Simulation summary

r²SCAN+rVV10 gives 2H-TaS2 [P63/mmc] an E_f of -1.26 eV per atom. In the lab, TaS2 (P63/mmc) shows a formation enthalpy of -354 kJ/mol, or -1.223 eV/atom (powder, Kubaschewski's thermochemical tables).
EAM (force field) gives Fe2Co3Pt2Ni [Pmm2, #25] a Hill-averaged shear modulus GH of 73.80 GPa, an E_VRH of 199.6 GPa, a Hill-averaged Poisson ratio of 0.352, a longitudinal sound speed in the polycrystalline material of 4.947 km/s, a transverse wave speed cT in a polycrystalline solid of 2.362 km/s and an elastic Debye temperature θD of 349.7 K.
DFT-LDA predicts that PdCo2PtSn2 [P3m1] (on the lattice of PdCo2PtGe2) has a near-Fermi-level density of states (DOS, window half-width ≈ 0.2 eV) of 0.602 states/eV per atom.
DFT (r2SCAN) gives Rb2Li4UO6 [P-3m1, #164] a computed direct band gap of 2.480 eV.
DFT (PBEsol) gives NbMoInC [P-3m1, #164] a volume per atom of 14.9 Å³/atom.
TASK predicts that MgPbZnSe3 [P63mc] (at 6 GPa) has an effective mass of electrons of 0.63 m_e.
DFT (r2SCAN) gives Pt3Ni4 [R3, #146] an E_f of -0.07 eV per atom.
HSE06+D3(BJ) gives C7H7NO3S [P-1, #2] a computed direct band gap of 3.076 eV.
MACE-MPA-0 (machine-learned potential) predicts that zirconium tritelluride [P4/nmm, #129] has a volume per atom of 30.3 Å³/atom. Measurements on ZrTe3 (P21/m) find a volume of 28.95 Å³/atom (293 K, diffraction).
PBE0 predicts that Cd3HgS2Te2 [Pmm2, #25] has a computed direct band gap of 1.721 eV.
hybrid DFT (HSE06) gives Cs4Rb2SbP [P-6m2] a volume per atom of 49.3 Å³/atom.
DFT (r2SCAN) gives MgFeRh4Al2 [P4/mmm, #123] a transverse wave speed cT in a polycrystalline solid of 3.626 km/s and an elastic Debye temperature θD of 503.8 K.
PBEsol+DMFT gives Mo5Ni6Al [Immm, #71] (fixed Fe5Ni6Al cell) a largest local d moment surviving at long times in the paramagnet of 0.135 μ_B, a largest instantaneous d-electron local moment of 1.727 μ_B and a quasiparticle mass renormalisation of 1.219.
hybrid DFT (HSE06) gives Nb10Sn7 [P-31m, #162] a lowest optical-branch frequency at the BZ center (negative for an imaginary mode) of 43.49 cm⁻¹.
HISS gives C7H4Cl2O [P21, #4] (+1.5% biaxial strain parallel to (001)) a computed direct band gap of 4.266 eV.
DFT-LDA gives Sr5Ag [P4/mmm, #123] a volume per atom of 39.0 Å³/atom.
hybrid DFT (HSE06) predicts that PtNi4 [I4/mmm] has a computed VBM–CBM gap of 0.00 eV.
DFT (r2SCAN) predicts that MgAg2GeTe4 [P1, #1] (remark: doubtful: the gap is so narrow that the bands may be inverted) has an effective mass of electrons of 0.08 m_e.
DFT (r2SCAN) gives LaRu3B2 [P6/mmm, #191] a computed VBM–CBM gap of 0.00 eV.
hybrid DFT (HSE06) gives CoIr3 [I4/mmm] a computed VBM–CBM gap of 0.00 eV.
hybrid DFT (HSE06) gives Ag8SiGe3S12 [P1] a computed direct band gap of 2.381 eV.
DFT (r2SCAN) gives HfSeBr2 [R3m, #160] (remark: doubtful) an effective mass of electrons of 1.79 m_e.
SevenNet-0 (machine-learned potential) predicts that TiNbO4 [C2/m] has a volume per atom of 13.3 Å³/atom.
PET-MAD-S 1.6 (machine-learned potential) gives ScAl6GaN8 [P3m1] a C44 of 67.31 GPa, a Hill-averaged Poisson ratio of 0.284, a longitudinal sound speed in the polycrystalline material of 9.238 km/s, a transverse wave speed cT in a polycrystalline solid of 5.073 km/s and an elastic Debye temperature θD of 756.8 K.
DFT (r2SCAN) gives HfWMn4 [P-3m1, #164] a near-Fermi-level density of states (DOS, window half-width ≈ 0.4 eV) of 1.278 states/eV per atom, a Hill-averaged shear modulus GH of 76.83 GPa, an E_VRH of 210.3 GPa, a C11 of 372.8 GPa, a C12 of 236.1 GPa and a C13 of 192.0 GPa.
DFT (r2SCAN) gives Pb6CdS7 [I4/mmm, #139] (+1% biaxial strain parallel to (001)) an out-of-plane strain normal to (001) of -0.248 %.
hybrid DFT (HSE06) gives Ca2TeF2 [P-3m1, #164] (-1% biaxial strain parallel to (11-20)) (remark: doubtful) a hole effective mass (harmonic mean over directions) of 0.583 m_e.
DFT (r2SCAN) gives MgTiZn [P4/nmm, #129] (fixed MgHfZn cell) a near-Fermi-level density of states (DOS, window half-width ≈ 0.2 eV) of 0.679 states/eV per atom.
DFT (PBEsol) gives In2GaAlO6 [Cm] (-0.5% biaxial strain in the (010) plane) (remark: doubtful) a hole effective mass (harmonic mean over directions) of 2.010 m_e.
PET-OMAD-S (machine-learned potential) gives Ba2In [P-62m, #189] a Hill-averaged shear modulus GH of 5.22 GPa, an E_VRH of 14.17 GPa, a C11 of 20.50 GPa, a C12 of 15.87 GPa, a C13 of 13.48 GPa and a C33 of 23.05 GPa.
HSE06+D3(BJ) gives C2H7N3Se2 [P-1, #2] a computed VBM–CBM gap of 1.92 eV.
DFT (r2SCAN) predicts that SbNO [I212121, #24] (under uniaxial strain of -4.5% in the [001] direction) has an effective mass of electrons of 0.44 m_e.